Calculations on Hg₇SSe₆ (No. 44) with MACE-MPA-0 (machine-learned potential) yield a lowest zone-centre optic mode frequency (negative when imaginary) of 17.38 cm^-1.
With PET-OMat-S (machine-learned potential), we obtain for YZrPt4 (F-43m) a bulk modulus K of 178 GPa.
With WC, we obtain for strontium magnesium niobate (Sr₃MgNb₂O₉) (No. 164) (+1% [112̄0] uniaxial strain, lateral dimensions fixed) an effective mass of electrons of 0.67 m0.
With PET-OMat-S (machine-learned potential), we obtain for Ge₃SSeTe (No. 156) a single-crystal elastic constant C44 of 25.17 GPa, a Hill-averaged Poisson ratio of 0.266, a v_L (polycrystal) of 3.389 km/s, a S-wave velocity of the polycrystalline material of 1.915 km/s and a Debye characteristic temperature from elastic data of 218.5 K.
With PBE, we obtain for GaAl (R-3m) (+1.5% shear strain between [1-100] and [0001]) an electronic density of states near the Fermi level (within about 0.2 eV) of 0.409 states/eV per atom, a mean magnitude of the group velocity on the Fermi surface of 14.17 10⁵ m/s, a strain energy per atom of 0.182 meV/atom and a tangential stress of 0.170 GPa.
Measurements on unstrained ZnS (phase not stated) find a hole mass of 0.58 m_e (300 K, zincblende and wurtzite not distinguished). With r²SCAN, we obtain for 10H-zinc sulfide (+1.6% (0001) biaxial strain, out-of-plane dimension fixed) a hole effective mass m_h* harmonically averaged over directions of 0.439 m0, a strain energy per atom of 5.410 meV/atom and an average in-plane normal stress (+ tensile, − compressive) of 2.911 GPa.
Calculations on CdPbS₂ (No. 59) (in the MgPbS₂ lattice) with PBEsol (remark: doubtful) yield a direction-averaged optical dielectric constant of 13.43 and a mean long-wavelength refractive index of 3.665.
Calculations on CaPb₂Ti₃O₉ (No. 99) with MACE-MPA-0+D3(BJ) (machine-learned potential) (remark: without LO-TO splitting) yield a highest phonon wavenumber at q = 0 (without LO–TO splitting) of 896 cm^-1.
With PBE, we obtain for ScGa2AlO6 (Cm) (-1.5% biaxial strain in the (100) plane) a maximum distance from Ga to its first-shell neighbors of 2.001 Å and a strain along the (100) plane normal of 1.558 %.
With PBEsol, we obtain for LiAu₂ (No. 164) a bulk modulus K of 109 GPa.
With PBEsol, we obtain for Ti₄CN₃ (No. 47) (under biaxial strain of +1.5% in the (001) plane) a lattice parameter a of 3.034 Å, a cell parameter along the b axis of 4.281 Å, a lattice constant c of 5.931 Å, a crystallographic density D_x of 5.292 g cm⁻³, an average distance from each atom to its closest neighbor of 2.117 Å and a shortest Ti–neighbor distance in the first coordination shell of 2.111 Å.
Calculations on FeCoB₂ (No. 38) (+2% uniaxial deformation along [100]) with PBE yield an average volume per atom of 7.9 Å³/atom.
Calculations on CdZn₂Se₃ (No. 156) (+1.5% [112̄0] uniaxial strain, lateral dimensions fixed) with PBE0@PBE yield a calculated bandgap energy of 2.36 eV.
With PBE, we obtain for an ultrathin sheet of Ta₂PdS₆ (in-plane strain: +1.5%, biaxial) a work function φ of 5.70 eV.
Calculations on CoPt₂Ni (No. 65) with LDA yield a total magnetic moment per atom of 0.79 μB/atom.
With PBEsol, we obtain for InAlSb2 (P-4m2) (+0.5% biaxial strain in the (001) plane) an average volume per atom of 31.9 Å³/atom.
Experimentally, MgZnO2 (alloy, P63mc) has a band gap of 4.5 eV (film). Calculations on MgZnO₂ (No. 156) (under biaxial strain of +3% in the (0001) plane) with PBEsol yield a calculated bandgap energy of 1.21 eV.
Calculations on an ultrathin sheet of cobalt(II) bromide (CoBr₂) with PET-OMat-S (machine-learned potential) (remark: not the ground state; doubtful; without LO-TO splitting) yield a highest phonon wavenumber at q = 0 (without LO–TO splitting) of 227 cm^-1.
Calculations on EuCu₅Ni₄Sn₄ (No. 140) with PBE+U yield a total magnetic moment per atom of 0.53 μB/atom.
With WC, we obtain for NiPtCuAl (No. 216) an electronic density of states near the Fermi level (within about 0.2 eV) of 0.502 states/eV per atom and a mean magnitude of the group velocity on the Fermi surface of 6.394 10⁵ m/s.
Experimentally, Ga2O3 (alpha (corundum, rhombohedral), R-3c) has an electron mass of 0.316 m_e (film, along c, infrared ellipsometry). With PBEsol, we obtain for corundum-type gallium oxide (-2% uniaxial deformation along [0001]) an effective mass of electrons of 0.23 m0.
With TASK, we obtain for Sn₂SSe (No. 38) (-3% (001) biaxial strain, out-of-plane dimension fixed) (remark: doubtful: the gap is so narrow that the bands may be crossed or inverted) a calculated E_g^dir of 1.181 eV.
Calculations on Pt₄GeSi₃ (No. 6) (+1.6% uniaxial deformation along [010]) with PBEsol yield an electronic density of states near the Fermi level (within about 0.2 eV) of 0.244 states/eV per atom.
Calculations on InGa₅N₆ (No. 156) with PBEsol yield a lattice parameter a of 3.236 Å, a lattice constant c of 15.90 Å, a crystallographic density D_x of 6.305 g cm⁻³ and an average distance from each atom to its closest neighbor of 1.958 Å.
Calculations on orthorhombic lithium magnesium nitride with PBEsol yield a lowest zone-centre optic mode frequency (negative when imaginary) of 164.5 cm^-1.
With PET-OMat-S (machine-learned potential), we obtain for CuAu-ordered GaAlN2 (P-4m2) (+1.5% biaxial strain in the (110) plane) an average volume per atom of 11.4 Å³/atom.
With LDA, we obtain for cubic CsO₄Cl (-0.5% uniaxial deformation along [110]) a strain energy per atom of 0.035 meV/atom and a uniaxial normal stress (compression negative) of -0.087 GPa.
Calculations on CuBeN (No. 14) with PBEsol yield a hole effective mass m_h* harmonically averaged over directions of 1.273 m0, a G_VRH of 45.99 GPa, a polycrystalline Young's modulus (Hill) of 124.7 GPa, a Hill-averaged Poisson ratio of 0.356 and a v_L (polycrystal) of 6.533 km/s.
Calculations on CaMg₂Sb₂ (No. 164) (+1% [112̄0] uniaxial strain, lateral dimensions fixed) with PBE (remark: without LO-TO splitting) yield a highest phonon wavenumber at q = 0 (without LO–TO splitting) of 238 cm^-1.
Calculations on Heusler TiRu₂Al (No. 225) with LDA yield a lattice parameter a of 5.984 Å, a crystallographic density D_x of 8.587 g cm⁻³ and an average distance from each atom to its closest neighbor of 2.591 Å.
Calculations on an ultrathin sheet of niobium diselenide (NbSe₂) (in-plane strain: +1.5%, biaxial) with LDA yield a work function φ of 5.82 eV.
Calculations on W₂MoO₉ (No. 65) (+3% (100) biaxial strain, out-of-plane dimension fixed) with HSE06@PBE yield a calculated E_g^dir of 2.538 eV.